Calculated properties

When niggliite (PtSn) is calculated with optB88-vdW, the formation energy is -0.56 eV/atom. Measurements on it find a formation enthalpy of -117.2 kJ/mol, or -0.6071 eV/atom (298 K, direct calorimetry).

When BiTeI (P3m1) is calculated with rVV10 (remark: without LO-TO splitting), the highest zone-center phonon is 142 cm-1. Experiment gives it a highest zone-centre phonon of 150 cm⁻¹ (trigonal layered ambient-pressure phase, single crystal, polarised Raman spectroscopy).

We ran rVV10 on Mn5Si3-type Y5Si3 and found that its volume is 24.9 Å³/atom.

We ran hybrid DFT (HSE06) on Rb (Im-3m) and found that its lattice constant a is 5.728 Å. As measured, Rb (Im-3m) has a = 5.705 Å (bcc, 293 K).

When TlCr5Se8 (C2/m) is calculated with r2SCAN+rVV10, the calculated band gap is 0.34 eV.

When Na2CdSnS4 (C2, No. 5) is calculated with vdW-DF2, the volume is 28.7 Å³/atom.

When EuCdGeSe4 (Ama2) is calculated with revPBE+D3 (remark: in its own antiferromagnetic order), the magnetic moment is 0.00 μB/atom.

We ran SCAN on wurtz-stannite Cu2ZnSiS4 and found that its formation energy is -0.67 eV/atom.

We ran r2SCANh on α-As2Te3 (C2/m, No. 12) and found that its calculated band gap is 0.76 eV. When As2Te3 (C2/m) is measured, the band gap is 1.0 eV (monoclinic, 0 K).

We ran B3LYP on Ni3Sn-type LaAl3 (P63/mmc, No. 194) and found that its formation energy is -0.58 eV/atom. In the lab, LaAl3 (P63/mmc) shows a formation enthalpy of -176 kJ/mol (powder, direct calorimetry).

When ilmenite NaBiO3 is calculated with hybrid DFT (HSE06), the calculated band gap is 2.79 eV. When it is measured, the band gap is 2.62 eV.

When CsCl-type GdRh is calculated with PBE+D3, the lattice constant a is 3.413 Å. Measurements on GdRh (Pm-3m) find a = 3.435 Å (diffraction).

We ran HSEsol on cubic La2O3 (Ia-3, No. 206) and found that its lattice constant a is 11.264 Å. When it is measured, a = 11.286 Å (cubic, powder, 298 K, minority phase in V-Fe-Ti-Cr-La alloy, 2 at% La, XRD Rietveld refinement).

We ran DFT (r2SCAN) on D019 YAl3 and found that its formation energy is -0.48 eV/atom. Experimentally, it has a formation enthalpy of -185.6 kJ/mol, or -0.4809 eV/atom (Calvet calorimetry).

We ran HSEsol on Ag8GeS6 (Pna21) and found that its lattice constant a is 15.012 Å, its lattice constant b is 7.414 Å and its lattice constant c is 10.502 Å. Measurements on Ag8GeS6 (Pna21) find a = 15.147, b = 7.47, c = 10.585 Å (298 K, powder XRD, on the paper's own axes).

When forsterite (Mg2SiO4) (Pnma) is calculated with DFT (r2SCAN), the formation energy is -3.09 eV/atom. Experimentally, it has a formation enthalpy of -2175.7 kJ/mol (olivine, 298.15 K).